With DFT (r2SCAN), we obtain for Al7Au24ILa16 in Cm an average volume per atom of 24.4 Å^3/atom.
With DFT-PBEsol, we obtain for Li6O6PbSr2 in R-3 an average volume per atom of 11.9 Å^3/atom.
With DFT (r2SCAN), we obtain for Gd10Lu3O24Sc3 in P-1 an average volume per atom of 14.6 Å^3/atom.
Calculations on HfTiO4 in P2/c (no spin) with DFT (r2SCAN) yield an average volume per atom of 11.1 Å^3/atom.
Calculations on Cu2KLaS6Sb2 in Pmn21 with r2SCAN+rVV10 yield an average volume per atom of 22.6 Å^3/atom.
With DFT (r2SCAN), we obtain for Dy2O5Si in C2/c an average volume per atom of 12.8 Å^3/atom.
Calculations on BiLiMoO6Sr in R3 with DFT (r2SCAN) yield an average volume per atom of 12.6 Å^3/atom.
With DFT (r2SCAN), we obtain for CrO8SiTe in C2221 an average volume per atom of 15.8 Å^3/atom.
With r2SCAN+rVV10, we obtain for bismuth sulfoiodide (BiSI) in P-3m1 an average volume per atom of 32.7 Å^3/atom. Measurements on BiSI (Pnma) find a volume of 29.62 Å³/atom (diffraction).
Calculations on Hg3CdTe4 in P-43m with r2SCAN+rVV10 yield an average volume per atom of 34.7 Å^3/atom.
With hybrid DFT (HSE06), we obtain for Ge4O9Sr in P321 an average volume per atom of 12.8 Å^3/atom. In experiments on it, the volume is 12.60 Å³/atom (293 K, diffraction).
With DFT (r2SCAN), we obtain for CuSb in P-3m1 an average volume per atom of 22.0 Å^3/atom.